{"formula": "zinc-blende AlP", "xc": "OFR2", "longitudinal speed of sound [km/s]": 8.03, "transverse speed of sound [km/s]": 4.54, "Debye temperature [K]": 546, "experiment": "Debye temperature 687 K (300 K)"}
{"formula": "lutetium nickel carbide LuNiC2", "sg": "Amm2", "xc": "BLYP", "longitudinal speed of sound [km/s]": 5.42, "transverse speed of sound [km/s]": 3.09, "Debye temperature [K]": 440, "experiment": "LuNiC2 (monoclinic CDW superstructure, Cm): Debye temperature 500 K (single crystal, calorimetric, low temperature specific heat)"}
{"formula": "zinc-blende AlAs", "xc": "DFT-r2SCAN", "longitudinal speed of sound [km/s]": 6.07, "transverse speed of sound [km/s]": 3.50, "Debye temperature [K]": 404, "experiment": "longitudinal speed of sound 5.7 km/s (approximate, derived from GaAs/AlAs superlattice line frequencies with elastic model, along growth axis, Raman folded acoustic phonons), Debye temperature 417 K (sphalerite)"}
{"formula": "cubic Si3N4", "xc": "r2SCAN+rVV10", "longitudinal speed of sound [km/s]": 13.1, "transverse speed of sound [km/s]": 8.24, "Debye temperature [K]": 1324, "experiment": "longitudinal speed of sound 12.55 km/s (cubic spinel (gamma), ceramic, Brillouin scattering), transverse speed of sound 7.84 km/s (cubic spinel (gamma), ceramic, Brillouin scattering); Si3N4 (phase not stated): Debye temperature 1248 K"}
{"formula": "monoclinic WZnO4", "xc": "DFT-r2SCAN", "longitudinal speed of sound [km/s]": 5.44, "transverse speed of sound [km/s]": 2.64, "Debye temperature [K]": 394}
{"formula": "fcc Sr", "xc": "DFT-PBE", "longitudinal speed of sound [km/s]": 2.73, "transverse speed of sound [km/s]": 1.56, "Debye temperature [K]": 128, "experiment": "longitudinal speed of sound 2760 m/s (fcc, 298 K), transverse speed of sound 1.45 km/s, Debye temperature 147 K (compiled low-temperature limit)"}
{"formula": "yttrium iron oxide Y3Fe5O12", "sg": "Ia-3d", "xc": "r2SCAN+U", "longitudinal speed of sound [km/s]": 7.20, "transverse speed of sound [km/s]": 3.85, "Debye temperature [K]": 561, "experiment": "longitudinal speed of sound 7.193 km/s (garnet, cubic, 293 K, Hill average of single-crystal constants, ultrasonic pulse), transverse speed of sound 3.886 km/s (garnet, 293 K, Hill average of single-crystal elastic constants, ultrasonic pulse), Debye temperature 562.4 K (garnet)"}
{"formula": "1T-CrTe2", "xc": "r2SCAN+D3", "remark": "D3 may have made this false", "longitudinal speed of sound [km/s]": 3.06, "transverse speed of sound [km/s]": 1.59, "Debye temperature [K]": 175}
{"formula": "TlSe-type InTlTe2", "xc": "optB88-vdW", "longitudinal speed of sound [km/s]": 2.43, "transverse speed of sound [km/s]": 1.37, "Debye temperature [K]": 140, "experiment": "Debye temperature 148 K (TlSe type)"}
{"formula": "barium nickel tungsten oxide Ba2NiWO6", "sg": "Fm-3m", "xc": "r2SCAN+rVV10", "longitudinal speed of sound [km/s]": 5.74, "transverse speed of sound [km/s]": 3.20, "Debye temperature [K]": 450}
{"formula": "211 MAX phase AlV2C", "xc": "DFT (LDA)", "longitudinal speed of sound [km/s]": 8.72, "transverse speed of sound [km/s]": 5.36, "Debye temperature [K]": 781, "experiment": "longitudinal speed of sound 7.989 km/s (polycrystal, ultrasonic speeds of sound), transverse speed of sound 4.913 km/s (polycrystal, ultrasonic speeds of sound), Debye temperature 658 K (211 MAX phase, calorimetric)"}
{"formula": "L12 ZrRh3", "sg": "Pm-3m", "xc": "SCAN", "longitudinal speed of sound [km/s]": 6.09, "transverse speed of sound [km/s]": 3.41, "Debye temperature [K]": 455, "experiment": "Debye temperature 436 K (calorimetric)"}
{"formula": "K2NiF4-type RuSr2O4", "xc": "DFT-r2SCAN", "longitudinal speed of sound [km/s]": 6.51, "transverse speed of sound [km/s]": 3.63, "Debye temperature [K]": 499, "experiment": "Debye temperature 417 K (polycrystal, calorimetric, low-temperature limit, fit 4-12 K, relaxation calorimetry)"}
{"formula": "rock-salt YS", "sg": "Fm-3m", "xc": "PBE+D3", "longitudinal speed of sound [km/s]": 5.79, "transverse speed of sound [km/s]": 3.10, "Debye temperature [K]": 349, "experiment": "longitudinal speed of sound 5.794 km/s (single crystal, isotropic average of ultrasonic single-crystal elastic constants), transverse speed of sound 3181 m/s (NaCl type, polycrystal), Debye temperature 370 K (from elastic constants, calculated from measured sound velocities, sound velocity)"}
{"formula": "Ni2YB2C", "sg": "I4/mmm", "xc": "revPBE", "longitudinal speed of sound [km/s]": 6.73, "transverse speed of sound [km/s]": 3.48, "Debye temperature [K]": 516, "experiment": "Debye temperature 489 K (calorimetric, specific heat)"}
{"formula": "PdGa intermetallic", "sg": "P213", "xc": "rev-vdW-DF2", "longitudinal speed of sound [km/s]": 4.59, "transverse speed of sound [km/s]": 2.32, "Debye temperature [K]": 313}